First-principles data

Crystal & Space group & Case & experiment & Functional & Volume [Å³/atom] \\
\hline
triclinic W$_4$Se$_5$STe$_2$ & P1 & - & - & MACE-MPA-0+D3(BJ) (machine-learned potential) & 21.4 \\
α-Sn & Fd-3m & at 1 GPa & Sn (Fd-3m) at ambient pressure: volume = 34.19 Å³/atom (diffraction) & PBEsol & 34.0 \\
Mn2OsSn & F-43m & - & - & PET-OMat-S (machine-learned potential) & 15.0 \\
tetragonal ScNbSi & P4/nmm & - & - & HSE03 & 18.5 \\
rhombohedral InGa$_4$PAs$_4$ & R3m & biaxial ε$_∥$ = +0.75%, (0001) plane & - & PET-OMAD-S+D3(BJ) (machine-learned potential) & 22.8 \\
tetragonal LuB$_2$C$_2$ & I4/mcm & - & LuB2C2 (P4/mbm): volume = 9.76 Å³/atom (diffraction) & PBEsol & 9.5 \\
TiNbAlC & P-3m1 & - & - & HSE06 & 14.0 \\
tetragonal Na$_2$LiTaS$_4$ & P$\bar{4}$2m & - & - & TM & 34.5 \\
orthorhombic Zn$_2$BrCl$_3$ & Fmm2 & - & - & r2SCAN+D3(BJ) & 25.0 \\
monoclinic Cu$_2$Al$_2$Te$_3$Se & C2 & - & - & HSE06 & 26.2 \\
rhombohedral Pd$_3$InSnSe$_2$ & R$\bar{3}$m & - & - & r2SCAN & 20.0 \\
orthorhombic SbGa$_2$NAs$_2$ & Imm2 & - & - & LDA & 20.3 \\
monoclinic Ti$_7$MnGe$_4$ & C2/m & - & - & PBEsol & 15.1 \\
hexagonal Nb$_6$CN$_5$ & P$\bar{6}$m2 & - & - & PET-OMat-S (machine-learned potential) & 11.2 \\
tetragonal Zr$_2$Al & I4/mcm & - & - & LDA & 19.7 \\
MgCd4Te5 & R3m & +2.25% uniaxial strain along [1-100] & - & r2SCAN & 35.2 \\